DFT results

crystal, space group, case, functional, remark, volume [Å³/atom], expt.
VC, P63/mmc, started as wurtzite, r2SCAN, -, 10.5, VC (Fm-3m): volume 9.14 Å³/atom (diffraction)
Ti2NbCo8Al, Fmmm, -1% equibiaxial strain in (001), PET-OMAD-S (machine-learned potential), -, 11.4, -
ScAl2Ga2N5, I-4m2, Imm2 order with 0% unlike pairs, PBEsol, doubtful: it relaxed to a cell whose proportions differ from the given one's by over 8%, 11.5, -
Pb4CdS3Se2, I4/mmm, +2.4% [001] uniaxial strain, PBEsol, -, 26.4, -
TiTa2Mo5, I4/mmm, -, r2SCAN, -, 16.2, -
Ag2Cu7, Immm, -, MACE-MPA-0 (machine-learned potential), -, 13.5, -
Mn2B2Al MAB phase, Cmmm, -, PET-OMat-S (machine-learned potential), -, 9.0, volume 9.35 Å³/atom (diffraction)
Mg3Hg2Te5, I-4m2, -, PET-MAD-S 1.6 (machine-learned potential), -, 34.4, -
scandium fluoride (ScF3), P6_3/mmc, -, r2SCAN, -, 9.9, "ScF3 (Pm-3m): volume 16.15 Å³/atom (300 K, diffraction)"
Cu2CoS3, Pmmn, +1% [001] uniaxial strain, PBEsol, -, 17.5, -
Sr2Bi2S7, Imma, -, PBEsol, -, 25.7, -
KMnBiCl6, P312, magnetic ordering: ferromagnetic, LDA, doubtful: it relaxed to a cell whose proportions differ from the given one's by over 8%, 27.0, -